First-principles data

crystal  space group  case  experiment  functional  remark  result
Sc2HfTiIr3  Cm  -  -  LDA  -  computed band gap 0.00 eV
AgCuIn4  Fmmm  copper-site platinum (Pt_Cu), 1/4 substitution  -  r²SCAN  -  substitutional energy -1.51 eV
PrCuSb2  P4/nmm  (100) surface, 4.3 Å film  -  rVV10+U  -  density of states within about 0.2 eV of the Fermi energy 0.622 states/eV per atom; spin polarization near the Fermi level 16.85 %; maximum local spin moment 2.003 μ_B
manganese aluminum (MnAl)  Pm-3m  -  MnAl (τ, P4/mmm): ordered moment 1.94 μB (for Mn)  PBEsol  -  density of states within about 0.4 eV of the Fermi energy 0.989 states/eV per atom; spin polarization near the Fermi level -75.92 %; maximum local spin moment 1.849 μ_B
(11-20) Co2PtTe6 surface  P-31m  13.4 Å thin film  -  HSE06  -  work function Φ 5.36 eV
TaWS2Se2  Cm  freestanding sheet, 3-layer  -  rVV10  doubtful  work function Φ 5.88 eV
SbGaSe2Te  Pm  sheet, 1 layer  -  HSE06+D3  -  computed E_g (direct) 1.492 eV
Ti2N  P-3m1  -  -  HSE06  -  density of states within about 0.4 eV of the Fermi energy 0.594 states/eV per atom
LiZn2GaO4  I-42m  neutral vacancy on the zinc sublattice (V_Zn), 32 atoms per supercell  -  r²SCAN  -  average outward displacement of the defect's nearest neighbors 0.247 angstrom; maximum host-atom displacement Δr_max 0.256 angstrom
CrZrTaC3  Imm2  -  -  PBEsol+DMFT  -  maximum long-time d-shell magnetic moment in the paramagnetic phase 1.825 μ_B; maximum equal-time d-shell moment 2.506 μ_B
Ga-III  I4/mmm  (110) surface, 18.0 Å film  Ga (Cmce): work function 4.2 eV  HSE06  -  work function Φ 4.30 eV
HfPtS4  C2/m  freestanding sheet, 1 layer thick  -  HSE06+D3(BJ)  -  ionization potential 6.73 eV
Ti2GeN  P63/mmc  titanium-site bismuth (Bi_Ti), Bi doping level: 6.25%  -  PBEsol  -  density of states within about 0.4 eV of the Fermi energy 0.576 states/eV per atom
Rh2InSn  -  (100) film, about 9 Å thick ({110} on the underlying cubic axes)  -  vdW-DF3-opt1  -  density of states within about 0.2 eV of the Fermi energy 0.558 states/eV per atom
La2RhAgBi4  P-4m2  neutral vacancy on the bismuth sublattice (V_Bi) (site 1 of 3), 32-atom simulation cell, with respect to the elemental phases  -  r²SCAN  doubtful: the cell's symmetry or starting geometry may have kept it from a lower structure  formation energy 1.09 eV
NbTi5O12  C2/m  neutral O vacancy (site 4 of 5), 36-atom cell  -  r²SCAN+D3(BJ)  -  density of states within about 0.4 eV of the Fermi energy 0.486 states/eV per atom
Cd2HgS2Se  Cmc21  Ga substituting for Hg, 1 in 6  -  r²SCAN  -  cell parameter a 12.65 angstrom; lattice parameter b 7.311 angstrom; c-axis length 6.911 angstrom; mean distance between the dopant and its 4 nearest neighbours 2.398 angstrom; per-atom volume change ΔV/V_0 -0.306 %
Cu2CdSiS3Te  Cm  sulfur-site arsenic (As_S) (site 1 of 2), 1/12 substitution  -  HSE06  -  substitutional energy 1.85 eV
In5AlP3Sb3  Cm  Te substituting for Sb (next to 4 In), 1 in 9  -  PBEsol  doubtful  substitutional energy -0.23 eV
(0001) AsTe2 surface  P-3m1  10.9 Å thin film  -  HLE17  -  work function Φ 6.24 eV
CaY2Au2CuIn3  Amm2  -  -  LDA  doubtful: it includes the strain energy of another functional's geometry  formation energy per atom -0.69 eV/atom
(001) Ag2In surface  Cmcm  7.2 Å thin film  -  HSE06  -  computed band gap 0.00 eV
Ti4AlGeN2  P-6m2  (11-20) surface, 4.5 Å film  -  HSE06  -  density of states within about 0.2 eV of the Fermi energy 0.488 states/eV per atom
Pt3Pd5  R-3m  palladium-site gold (Au_Pd) (site 3 of 3), 1/20 substitution  -  HISS  -  density of states within about 0.4 eV of the Fermi energy 1.075 states/eV per atom
TiMo3Ge7Si  Pm  neutral vacancy on the germanium sublattice (V_Ge) (next to 2 Ge, 2 Mo and 2 Ti), 24 atoms per supercell  -  LDA  -  density of states within about 0.4 eV of the Fermi energy 0.522 states/eV per atom
dicobalt diphosphate (Co2P2O7)  C2/m  -  -  PBEsol+DMFT  -  maximum long-time d-shell magnetic moment in the paramagnetic phase 2.908 μ_B; maximum equal-time d-shell moment 2.924 μ_B
(001) Fe2PdNi6 surface  C2/m  21.4 Å thin film  -  LDA  -  work function Φ 4.49 eV
neptunium trihydride (NpH3)  P-3m1  neptunium-site yttrium (Y_Np), 1/12 substitution  -  optPBE-vdW  -  density of states within about 0.4 eV of the Fermi energy 0.823 states/eV per atom; spin polarization near the Fermi level 9.70 %; net spin magnetisation per cell 4.041 μ_B; maximum local spin moment 3.561 μ_B
HfRh2Co  P4/mmm  neutral Co-on-Hf antisite, 32-atom cell  -  PBEsol+DMFT  -  maximum long-time d-shell magnetic moment in the paramagnetic phase 1.510 μ_B; maximum equal-time d-shell moment 1.915 μ_B
Ti5NbIr6  Immm  neutral vacancy on the titanium sublattice (V_Ti) (next to 8 Ir, 2 Nb and 2 Ti), 24 atoms per supercell  -  r²SCAN  -  average outward displacement of the defect's nearest neighbors -0.038 angstrom; maximum host-atom displacement Δr_max 0.365 angstrom
Ag3Cu  P4/nmm  (100) surface, 4.3 Å film  -  HSE06  doubtful: it includes the strain energy of another functional's geometry  surface energy γ 1.00 J/m²
AuRhO2  P63/mmc  -  -  PBEsol  -  hole effective mass (harmonic mean over directions) 3.610 m_0; Hill shear modulus 50.06 GPa; Hill Young's modulus E_H 138.2 GPa; elastic constant C11 251.0 GPa; elastic constant C12 127.1 GPa